Computed values

Within r2SCAN meta-GGA, La8Fe2As9 (C2/m) is found to have a max. atomic moment of 3.08 μB, a saturation magnetisation μ_0M_s of 0.00 T, a magnitude of the spin polarisation P at the Fermi energy of 0.0 % and an energy change from FM to the most stable non-FM ordering of -35 meV per magnetic atom.

Within r2SCAN meta-GGA, tetragonal MnTlAs (P4/nmm) is found to have a max. atomic moment of 3.89 μB, a saturation magnetisation μ_0M_s of 0.00 T, a magnitude of the spin polarisation P at the Fermi energy of 0.0 % and an energy change from FM to the most stable non-FM ordering of -364 meV per magnetic atom.

Fe3Co4Si (Im-3m) was studied in DFT (PBE), where its max. atomic moment equals 2.77 μB, its saturation magnetisation μ_0M_s equals 1.84 T, its magnitude of the spin polarisation P at the Fermi energy equals 40 % and its energy change from FM to the most stable non-FM ordering equals 141 meV per magnetic atom.

Within r2SCAN meta-GGA, cubic WCoSn (F-43m) is found to have a max. atomic moment of 0.49 μB, a saturation magnetisation μ_0M_s of 0.23 T, a magnitude of the spin polarisation P at the Fermi energy of 98 % and an energy change from FM to the most stable non-FM ordering of 27 meV per magnetic atom.

Within r2SCAN meta-GGA, YMn4Al8 (I4/mmm) is found to have a max. atomic moment of 2.74 μB, a saturation magnetisation μ_0M_s of 0.00 T, a magnitude of the spin polarisation P at the Fermi energy of 0.0 % and an energy change from FM to the most stable non-FM ordering of -20 meV per magnetic atom.

Within DFT (PBE), orthorhombic MnCuP (Pnma) is found to have a max. atomic moment of 2.97 μB, a saturation magnetisation μ_0M_s of 0.00 T, a magnitude of the spin polarisation P at the Fermi energy of 0.0 % and an energy change from FM to the most stable non-FM ordering of -181 meV per magnetic atom.

Within r2SCAN meta-GGA, rhombohedral UNbN2 (R-3m) is found to have a max. atomic moment of 1.56 μB, a saturation magnetisation μ_0M_s of 0.46 T, a magnitude of the spin polarisation P at the Fermi energy of 7 % and an energy change from FM to the most stable non-FM ordering of 23 meV per magnetic atom.

Within r²SCAN+rVV10, tetragonal Cs4CrP3 (I4/m) is found to have a max. atomic moment of 2.59 μB, a saturation magnetisation μ_0M_s of 0.08 T, a magnitude of the spin polarisation P at the Fermi energy of 100 % and an energy change from FM to the most stable non-FM ordering of 29.7 meV per magnetic atom.

Within r²SCAN+rVV10, monoclinic RbMoI6 (P2_1/m) is found to have a max. atomic moment of 2.10 μB, a saturation magnetisation μ_0M_s of 0.00 T and an energy change from FM to the most stable non-FM ordering of -183 meV per magnetic atom.

Within r²SCAN+U, tetragonal iron vanadate (I4/mmm) is found to have a max. atomic moment of 3.84 μB, a saturation magnetisation μ_0M_s of 0.00 T and an energy change from FM to the most stable non-FM ordering of -218 meV per magnetic atom. Measurements on FeVO4 (P-1) find an ordered moment of 4.51 μB (for Fe, the largest of three sites, along the ellipse's major axis, at 2 K, by neutron diffraction).

KFe2OF5 (Immm) was studied in r²SCAN+U, where its max. atomic moment equals 3.82 μB, its saturation magnetisation μ_0M_s equals 0.00 T and its energy change from FM to the most stable non-FM ordering equals -241.4 meV per magnetic atom.

Within r2SCAN meta-GGA, rhombohedral Y2Fe9Si8 (R-3m) is found to have a max. atomic moment of 2.29 μB, a saturation magnetisation μ_0M_s of 0.00 T, a magnitude of the spin polarisation P at the Fermi energy of 0.0 % and an energy change from FM to the most stable non-FM ordering of -47.4 meV per magnetic atom.

CuSeO4·H2O (P-1) was studied in r2SCAN meta-GGA, where its max. atomic moment equals 0.72 μB, its saturation magnetisation μ_0M_s equals 0.00 T and its energy change from FM to the most stable non-FM ordering equals -1 meV per magnetic atom.

orthorhombic MnCo2H3 (Pmmm) was studied in r2SCAN meta-GGA, where its max. atomic moment equals 2.92 μB, its saturation magnetisation μ_0M_s equals 1.74 T, its magnitude of the spin polarisation P at the Fermi energy equals 17 % and its energy change from FM to the most stable non-FM ordering equals 31.7 meV per magnetic atom.

Within r2SCAN meta-GGA, tetragonal Zr2FeCoSb2 (P-4m2) is found to have a max. atomic moment of 1.73 μB, a saturation magnetisation μ_0M_s of 0.00 T, a magnitude of the spin polarisation P at the Fermi energy of 0.0 % and an energy change from FM to the most stable non-FM ordering of -21 meV per magnetic atom.

tetragonal K2V4F13 (I4/mmm) was studied in r2SCAN meta-GGA, where its max. atomic moment equals 1.83 μB and its saturation magnetisation μ_0M_s equals 0.00 T.